Computed values

When VSi2O6 (C2/c) is calculated with DFT-HSE06, the net magnetization is 0.1 μB/atom.
When CoFe3Ni8 (Fmmm) is calculated with DFT-PBEsol, the net magnetization is 1.2 μB/atom.
When CaMnFeSi2 (100) (I-4m2) (3.8 Å slab) is calculated with DFT-r2SCAN (remark: doubtful), the net magnetization is 1.1 μB/atom.
When Co5Ni4Cu3 (Cm) is calculated with DFT-PBEsol (remark: doubtful: a reported test of magnetic order or of stability may not show what is said of it), the net magnetization is 0.9 μB/atom.
When Co5BSi2 (I4/mcm) is calculated with DFT-r2SCAN, the net magnetization is 0.6 μB/atom.
When Nb3VTe8 (R-3m) is calculated with LDA+SOC (remark: not the ground state), the net magnetization is 0.1 μB/atom.
We ran DFT-HSE06 on BaNiF4 (010) (Cmc2_1) (7.2 Å slab) and found that its net magnetization is 0.3 μB/atom.
When SrCo2PAs (I4mm) is calculated with DFT (LDA), the net magnetization is 0.1 μB/atom.
When Fe6Al2B (P-62m) is calculated with MS-B86bl, the net magnetization is 1.5 μB/atom.
We ran DFT-r2SCAN on Ir2Co3 (110) (I4/mmm) (7.5 Å slab) and found that its net magnetization is 1.4 μB/atom.
We ran DFT-r2SCAN on the (110) surface of IrNi4 (I4/m) (11.9 Å film) and found that its net magnetization is 0.8 μB/atom.
We ran PBEsol+SOC on Mn4RhCo3 (100) (I4/mmm) (4.0 Å slab) and found that its net magnetization is 2.8 μB/atom.
We ran vdW-DF2 on FeGa4In (I4/mcm) and found that its net magnetization is 0.3 μB/atom.
We ran DFT-r2SCAN on ErMn2Si2 (100) (I4/mmm) (3.8 Å slab) and found that its net magnetization is 1.9 μB/atom.
When IrRhCoAl3 (P4mm) is calculated with DFT-r2SCAN, the net magnetization is 0.1 μB/atom.
When the (110) surface of FePt2Zn (P4/mmm) (9.8 Å film) is calculated with mBEEF, the net magnetization is 0.9 μB/atom.
When 1T-Li2NiO2 (0001) (4.9 Å slab) is calculated with DFT-HSE06, the net magnetization is 0.4 μB/atom.
When PdNi5 (11-20) (P-6m2) (3.8 Å slab) is calculated with N12, the net magnetization is 0.6 μB/atom.
We ran WC on PuSb (001) (Fm-3m) (12.3 Å slab) and found that its net magnetization is 2.5 μB/atom.
We ran DFT-PBEsol on GdBiO4 (P21/c) and found that its net magnetization is 1.2 μB/atom.
We ran HISS on a (0001)-oriented film of Ru4Co (slab thickness ca. 11 Å, Miller indices {111} in the underlying cubic lattice, Ir substitution at the outermost Ru positions) and found that its net magnetization is 0.9 μB/atom.
We ran DFT (LDA) on TlCuBiCl6 (100) (C2) (10.4 Å slab) and found that its net magnetization is 0.1 μB/atom.
When KEuPdO3 (100) (C2/m) (6.3 Å slab) is calculated with DFT-PBEsol, the net magnetization is 1.0 μB/atom.
When Mn2FeGa (Fm-3m) is calculated with rVV10, the net magnetization is 1.7 μB/atom. Experimentally, Mn2FeGa (tetragonal Heusler (D0_22-type), I4/mmm) has a saturation moment per atom of 0.1775 μB (5 K, magnetometry).
When the (110) surface of VMnFeAl (F-43m) (8.0 Å film) is calculated with DFT-PBEsol (remark: doubtful), the net magnetization is 0.5 μB/atom.
When Sc2CoIn (P4/mmm) is calculated with DFT-PBEsol, the net magnetization is 0.1 μB/atom.
When RuCo2Ni2 (100) (C2/m) (7.2 Å slab) is calculated with DFT-r2SCAN, the net magnetization is 1.2 μB/atom.
When NiPt (I4_1/amd) is calculated with DFT-r2SCAN, the net magnetization is 0.6 μB/atom. Experimentally, NiPt (disordered, Fm-3m) has a saturation moment per atom of 0.25 μB (disordered, vibrating sample magnetometer).
When the (110) surface of Nb2CrMn (Fm-3m) (8.6 Å film) is calculated with DFT-PBEsol, the net magnetization is 0.3 μB/atom.
We ran DFT-PBEsol on a (100)-oriented film of YZrAs (film thickness ~8 Å, plane indexed on the ordered lattice, Er replacing the outermost Y atoms) and found that its net magnetization is 0.4 μB/atom.
When beta1-K2UF6 (10-10) (5.7 Å slab) is calculated with PBEsol+U, the net magnetization is 0.2 μB/atom.
When CrTeBr (P-1) is calculated with DFT-HSE06, the net magnetization is 1.0 μB/atom.